First-principles data

rock-salt tin monoarsenide (Fm-3m, no. 225)
functional: PBEsol
volume: 23.3 Å³ per atom

In5Cl9 (R-3c, no. 167), external pressure of 6 GPa
functional: PBEsol
volume: 22.3 Å³ per atom
lab value: In5Cl9 (R-3c) at ambient pressure: volume = 28.01 Å³/atom (diffraction)

LiAuCuIn (F-43m, no. 216)
functional: PBEsol
volume: 15.2 Å³ per atom

InGa2BN4 (Cm, no. 8), external pressure of 10 GPa
functional: PBE+D3(BJ)
volume: 10.4 Å³ per atom

2H-WSSe (P63mc, no. 186), -1% isotropic strain within the (0001) plane
functional: PBE+D3(BJ)
volume: 18.3 Å³ per atom

WReS2Te2 (P-6m2, no. 187)
functional: LDA
volume: 20.4 Å³ per atom

cubic tantalum(IV) carbide
functional: PET-OMat-S (machine-learned potential)
volume: 11.2 Å³ per atom
lab value: volume = 11.04 Å³/atom (diffraction)

MgAl2ZrO6 (P4/mmm, no. 123)
functional: PBEsol
volume: 9.5 Å³ per atom

Hf3V2N5 (R-3m, no. 166), +2% isotropic strain within the (0001) plane
functional: SevenNet-0 (machine-learned potential)
volume: 10.8 Å³ per atom

SbGaSe2Te (P3m1, no. 156)
functional: rev-vdW-DF2
volume: 26.2 Å³ per atom

SnPb2SiGe4 (Amm2, no. 38), -0.75% isotropic strain within the (010) plane
functional: LDA
volume: 26.1 Å³ per atom

chalcopyrite magnesium silicon nitride
functional: PET-OMAD-S (machine-learned potential)
volume: 10.6 Å³ per atom

CdHgSSe (R3m)
functional: PET-MAD-S 1.6 (machine-learned potential)
volume: 27.5 Å³ per atom

PbZnTe2 (R-3m, no. 166)
functional: PBEsol
volume: 27.6 Å³ per atom

zinc-blende indium monophosphide (F-43m, no. 216), uniaxially strained by -1% along [110]
functional: SevenNet-0+D3(BJ) (machine-learned potential)
volume: 25.4 Å³ per atom
lab value: unstrained InP (F-43m): volume = 25.41 Å³/atom (diffraction)

Li2PbTa2O7 (I4/mmm, no. 139)
functional: r²SCAN
volume: 11.9 Å³ per atom